GaInS2 in R-3m
functional: SCAN+rVV10
average volume per atom: 21 Å³/atom

Si₇Ge₂Sn₅ in R3m
functional: MACE-MPA-0 (machine-learned potential)
average volume per atom: 26 Å³/atom

NbCo₂Al in P4/mmm
functional: GGA-PBEsol
average volume per atom: 12 Å³/atom

AuPd2CuSn2 in P3m1, +0.5% uniaxial strain along [1-100]
functional: GGA-PBEsol
average volume per atom: 17 Å³/atom

Li₂ZnTi₃O₈ in P2₁3, under biaxial strain of +1.6% in the (001) plane
functional: PET-MAD-S 1.6 (machine-learned potential)
average volume per atom: 11 Å³/atom

Pb₂CdBi₂ in I4/mmm
functional: HSE
remark: doubtful: it relaxed to a cell whose proportions differ from the given one's by over 8%
average volume per atom: 37 Å³/atom

KS₃ in C2
functional: mBEEF
average volume per atom: 32 Å³/atom

Ti₂VMoS₈ in Pmm2
functional: r2SCAN+rVV10
average volume per atom: 19 Å³/atom

Ni₅PtCu₁₀ in Cmmm
functional: MACE-MPA-0 (machine-learned potential)
average volume per atom: 12 Å³/atom

Zn₆STe₅ in P3m1
functional: PET-OMat-S (machine-learned potential)
average volume per atom: 28 Å³/atom

YScTi2V2Ir4 in C222, -4.5% biaxial strain in the (001) plane
functional: MACE-MPA-0 (machine-learned potential)
remark: doubtful: it relaxed to a cell whose proportions differ from the given one's by over 8%
average volume per atom: 18 Å³/atom

monoclinic ZnWO₄
functional: GGA-PBEsol
average volume per atom: 11 Å³/atom
experimental value: volume = 11.03 Å³/atom (diffraction)

Cd₂SnSiAs₄ in C2
functional: PET-OMAD-S (machine-learned potential)
average volume per atom: 26 Å³/atom

La2YNi9 in R-3m
functional: SevenNet-0 (machine-learned potential)
average volume per atom: 15 Å³/atom

HfPdCuIn in F4̄3m
functional: r²SCAN
average volume per atom: 17 Å³/atom

AgAlSeSO₈ in C2/m, ordered, space group C2/m, 0% unlike pairs
functional: GGA-PBEsol
average volume per atom: 13 Å³/atom